r2SCAN run on Cs3AlTe3 in #14 finished: ΔHf = -1.2 eV atom⁻¹
r2SCAN run on PuScB4 in #191 finished: ΔHf = -0.7 eV atom⁻¹
r2SCAN run on Ba3Zr2O7 in I4/mmm finished: ΔHf = -3.5 eV atom⁻¹
r2SCAN run on rhombohedral cuprous ferrite finished: cell volume per atom = 11 Å3/atom [expt.: volume = 11.41 Å³/atom (diffraction)]
the study of a defect (r2SCAN+rVV10, along one configuration coordinate) run on MgCd3S4 in #215, Cu on the Cd site finished: defect emission linewidth (FWHM) at T = 300 K = 0.27 eV, total Huang-Rhys (HR) factor of the defect centre = 8.7
r2SCAN run on Ti10Ge3Si3 in #189 finished: area-weighted mean surface energy from the Wulff construction = 2.134 J/m^2, largest {hkl} Wulff area fraction = 35 %, equilibrium morphology flatness = 1.14, elongation ratio of the Wulff shape = 1, sphericity of the Wulff shape = 0.96, formation energy of a 5 nm nanoparticle = -0.512 eV atom⁻¹
r2SCAN run on Fe8N (112) in #139 finished: electron work function = 4.2 eV
r2SCAN run on LiV3O8 (lithium trivanadate) in #11 finished: cell volume per atom = 12 Å3/atom [expt.: volume = 11.48 Å³/atom (diffraction)]
r2SCAN run on PdCd in #123 finished: total magnetic moment per atom = 0.0 μB per atom
r2SCAN run on ScAl2 in #65 finished: cell volume per atom = 18 Å3/atom
r2SCAN run on PrTh in #166 finished: K0 = 42 GPa
HSE06 run on Rb2PdF5 in #123 finished: calculated bandgap = 3.0 eV
r2SCAN run on Sr2TmBiO6 in P21/c, (11-1) surface finished: E_surf = 1.2 J/m^2
r2SCAN run on Er3CuAl3Si2 (21-30) in #189 finished: E_surf = 1.4 J/m^2
r2SCAN run on Rh2Al in #62 finished: volumetric mass density = 9.51 g/cm3, ΔE vs. competing phases = 62 meV per atom, cohesive energy = 5.54 eV atom⁻¹, electronic density of states at the Fermi level N(EF) = 0.57 per eV per atom
a search for surface states (r2SCAN) run on wurtzite aluminum nitride in #186 (remark: may differ on a face or cut of like energy) finished: calculated energy depth to which empty surface states extend into the bandgap = 1.22 eV, calculated band gap narrowing due to occupied surface states = 0.39 eV, calculated total extent of surface states into the band gap = 1.61 eV
a hydrogen-like model (on r2SCAN+rVV10's band mass) run on BiSb7Te12 in #12, Ca on the Sb site (remark: a hydrogen-like estimate) finished: acceptor CTL w.r.t. VBM = 0.00 eV, deepest defect level measured from the nearest band edge = 0.00 eV
LDA run on Ti5Sn3 (10-11) in #193 finished: electron work function = 4.2 eV
G₀W₀@r2SCAN, with spin-orbit coupling where it matters, averaged at 300 K run on Er2TeS2 in #71, start: r²SCAN, carriers: holes (remark: without spin-orbit coupling) finished: direction-averaged hole mass from G0W0 = 0.43 m_0
r2SCAN run on LaYBi in #139 finished: ΔHf = -0.9 eV atom⁻¹
HSE06 run on LaFeTeO6 in P-31c finished: calculated direct gap Eg^dir = 3.86 eV, volumetric mass density = 5.71 g/cm3, ΔE vs. competing phases = -35 meV per atom
r2SCAN run on FeNi2B in #62 finished: cell volume per atom = 10 Å3/atom
HSE06 run on Ca2PO3N in #62 finished: calculated direct gap Eg^dir = 5.42 eV, volumetric mass density = 3.31 g/cm3, ΔE vs. competing phases = -7 meV per atom
r2SCAN run on Pr2Ni7P4 in #31 (remark: 4f moments left out) finished: total magnetic moment per atom = 0.0 μB per atom